Computed values

LDA gives ordered In0.25Ga0.25Al0.5P (Amm2) a cell volume per atom of 21.0 A^3/atom.
PET-OMat-S (machine-learned potential) predicts that BaCaCuIn (R3m) has a cell volume per atom of 35.4 A^3/atom.
LDA gives InGeGaTe3 (P3m1) a cell volume per atom of 26.2 A^3/atom.
vdW-DF3-opt2 gives HfMoSi (Fmmm) a cell volume per atom of 16.1 A^3/atom.
r²SCAN gives ordered Mg0.25Cd0.75S (R3m) (under biaxial strain of -4.5% in the (10-10) plane) a cell volume per atom of 23.7 A^3/atom.
PET-OMAD-S (machine-learned potential) gives ordered Ba0.5Sr2.5SiO5 (Fmm2) (under biaxial strain of -2.4% in the (001) plane) a cell volume per atom of 14.1 A^3/atom.
SG4 predicts that YOs2P2 (I4/mmm) has a cell volume per atom of 15.5 A^3/atom.
PBEsol gives Au2Sn (I4/mmm) a cell volume per atom of 19.4 A^3/atom.
HSE06 gives NaInSnF6 (P312) (under biaxial strain of -0.5% in the (0001) plane) a cell volume per atom of 18.9 A^3/atom.
PBEsol gives TaNb2Ga (P4/mmm) a cell volume per atom of 16.8 A^3/atom.
HISS predicts that Ti3Cu4 (I4/mmm) (-1% uniaxial strain along [001]) has a cell volume per atom of 13.7 A^3/atom. When unstrained Ti3Cu4 (I4/mmm) is measured, the volume is 13.86 Å³/atom (diffraction).
AM05 gives Sr2Pd2Ag (C2/m) a cell volume per atom of 23.6 A^3/atom.
HSE06 gives ordered Sr0.5Ca0.5AuZn (C2/m) a cell volume per atom of 24.1 A^3/atom.
r²SCAN gives LiLuPtSn (F-43m) a cell volume per atom of 18.1 A^3/atom.
PBEsol predicts that CdY4Zn2Al (R-3m) has a cell volume per atom of 23.0 A^3/atom.
LDA predicts that GaPd2Cu (Fm-3m) has a cell volume per atom of 13.1 A^3/atom.
PBEsol predicts that SrHg3Ga (I4mm) (+0.75% uniaxial strain parallel to [100]) has a cell volume per atom of 24.7 A^3/atom.
vdW-DF3-opt1 predicts that Y2ZnAl (Imm2) has a cell volume per atom of 22.3 A^3/atom.
optB88-vdW gives antiperovskite Mg3NSb (pressurized to 4 GPa) a cell volume per atom of 16.2 A^3/atom.
LDA predicts that ordered Hg0.2Zn0.8Te (I-4m2) has a cell volume per atom of 28.6 A^3/atom.
PBEsol gives lanthanum yttrium oxide (LaYO3) (P3m1) (under biaxial strain of -0.75% in the (0001) plane) a cell volume per atom of 14.5 A^3/atom.
PBEsol gives HfZrMo4 (F-43m) a cell volume per atom of 17.7 A^3/atom.
LDA predicts that Ba2MgSeO6 (Fm-3m) has a cell volume per atom of 12.2 A^3/atom.
LDA predicts that Ti3AlB (Pm-3m) has a cell volume per atom of 14.7 A^3/atom.
HSE06 gives cadmium cyanamide (CdCN2) (R-3m) a cell volume per atom of 13.4 A^3/atom. In experiments on it, the volume is 13.10 Å³/atom (diffraction).
LDA gives V2MoTe6 (C2/m) (-1.5% uniaxial strain parallel to [010]) a cell volume per atom of 23.7 A^3/atom.
r²SCAN gives V4GaSi (P4/mmm) a cell volume per atom of 13.3 A^3/atom.
LDA gives Sc2AuIn (P4/mmm) (pressurized to 1 GPa) a cell volume per atom of 19.3 A^3/atom.
HSE06 predicts that Ba2AuO4 (I4/mmm) has a cell volume per atom of 16.2 A^3/atom.
rMS-RPBEl gives Ti2IrB2 (P4/mbm) a cell volume per atom of 11.1 A^3/atom.
OFR2 gives SrMgAgSn2 (I-4m2) (+3% uniaxial strain parallel to [001]) a cell volume per atom of 26.1 A^3/atom.
GFN1-xTB (tight binding) gives beryllium telluride (BeTe) (P42/mnm) (pressurized to 2 GPa) a cell volume per atom of 22.1 A^3/atom.